Simulation summary

Formula; Symmetry; System; Functional; Remark; Result; experimental value
AlAuSe2; R-3m; -; LDA; doubtful; harmonic mean of the directional hole effective masses 0.474 mₑ; -
BiSc2LiO6; R3; R3 site ordering, fraction of unlike pairs = 12%; GGA-PBEsol; -; Debye temperature derived from elastic moduli 434.8 K; -
V2HfN; P4/nmm; -; r2SCAN-L; -; V/N 12.8 Å^3/atom; -
Pd9MoTa2; P4/mmm; -; SevenNet-l3i5 (machine-learned potential); -; E_form -0.28 eV atom⁻¹; -
γ-Ni3Mo; -; -; LDA; -; average DOS within approximately ±0.2 eV of the Fermi level 0.784 states/eV per atom; -
Pt6Ru2Cr; C2/m; in the CrRu2Rh6 lattice; LDA; -; average DOS within approximately ±0.2 eV of the Fermi level 1.123 states/eV per atom; -
TaPd3; Pmmn; -; r2SCAN+rVV10; -; average DOS within approximately ±0.2 eV of the Fermi level 0.493 states/eV per atom; -
TaBiBa2O6; Pmm2; uniaxially strained by -3% along [010]; GGA-PBEsol; -; computed bandgap 1.89 eV; TaBiBa2O6 (R-3): band gap = 3.2 eV (film, 40 nm, optical absorption)
C14H8S6; P21/c; at a pressure of 2 GPa; rVV10; -; harmonic mean of the directional hole effective masses 1.911 mₑ; -
AlZn2NSe2; Cmc21; -; TASK; -; harmonic mean of the directional hole effective masses 0.553 mₑ; -
WSe3O12; C2; uniaxially strained by +1% along [001]; HSE06; -; V/N 9.6 Å^3/atom; -
SnTa8; I4/mmm; -; PET-OMat-S (machine-learned potential); -; V/N 18.7 Å^3/atom; -
TlKCl4; I41/a; (100) biaxial strain, ε = +4.5%; evGW+BSE; -; "ground-state direct-exciton binding energy 1.703 eV; excitation energy of the lowest-lying bright excitonic state 4.424 eV; refractive index n at 589 nm with electron-hole interaction 1.661"; -
monoclinic Ga2S3; Cc; -; r²SCAN; doubtful; harmonic mean of the directional hole effective masses 0.882 mₑ; -
Os2Pu; P63/mmc; -; GGA-PBEsol; -; total magnetic moment per atom 1.47 Bohr magnetons per atom; -
Rb2LaBiS4; P2/m; -; MGGAC; -; computed smallest direct gap 2.885 eV; -
Ga3AlAu4Zr4; P-43m; uniaxially strained by +2% along [001]; GGA-PBEsol; -; "median energy of optical excitations 2.377 eV; strain energy per atom 2.600 meV per atom; stress along the uniaxial loading direction (positive for tension) 2.086 GPa"; -
Zn3Mg3Se4Te2; P3m1; in the Mg3Cd3Se4Te2 lattice; AM05; -; computed bandgap 0.68 eV; -
Ir13Fe3; Amm2; -; HSE06; -; "average DOS within approximately ±0.4 eV of the Fermi level 0.589 states/eV per atom; spin polarization P close to the Fermi level -1.53 %; maximum local spin moment 3.634 μB"; -
Ni2Pt7; Fmmm; -; LDA; doubtful: it includes the strain energy of another functional's geometry; E_form -0.03 eV atom⁻¹; -
PdMg2; Fm-3m; -; EAM (force field); -; V/N 23.9 Å^3/atom; -
ZnSnSSe; P3m1; (0001) biaxial strain, ε = +3%; evGW0@r2SCAN; -; computed smallest direct gap 1.420 eV; -
HgGeSe; Pmn21; (001) biaxial strain, ε = +3.6%; LDA; -; V/N 25.3 Å^3/atom; -
rock-salt strontium oxide; -; +3% (110) biaxial strain, out-of-plane dimension fixed; r²SCAN; -; "harmonic mean of the directional hole effective masses 0.977 mₑ; strain energy per atom 19.57 meV per atom; mean in-plane normal stress in the tension-positive convention 5.898 GPa"; -
Ta5Mo; P-3m1; -; r²SCAN; -; V/N 17.6 Å^3/atom; -
Ni3PdCo3Fe7; P4mm; -; rVV10; -; "average DOS within approximately ±0.4 eV of the Fermi level 1.043 states/eV per atom; spin polarization P close to the Fermi level -38.52 %; maximum local spin moment 2.684 μB"; -
RuV7; I4/mmm; uniaxially strained by -4.5% along [001]; SOGGA11; -; V/N 13.8 Å^3/atom; -
C12H6Se6; C2/c; at a pressure of 6 GPa; r2SCAN+D3(BJ); without LO-TO splitting; maximum zone-center phonon frequency (no LO-TO splitting) 3262 1/cm; -
In4AlSb2As3; R3m; -; MACE-MPA-0 (machine-learned potential); -; V/N 31.0 Å^3/atom; -
Hg3SeTe2; Cc; -; Stillinger-Weber (force field); -; V/N 31.7 Å^3/atom; -
Bi2TiZr3La4Sb2; C2; -; PET-OMat-S (machine-learned potential); without LO-TO splitting; maximum zone-center phonon frequency (no LO-TO splitting) 190 1/cm; -
Hf2N2BrI; Pmm2; -; rev-vdW-DF2; without LO-TO splitting; maximum zone-center phonon frequency (no LO-TO splitting) 670 1/cm; -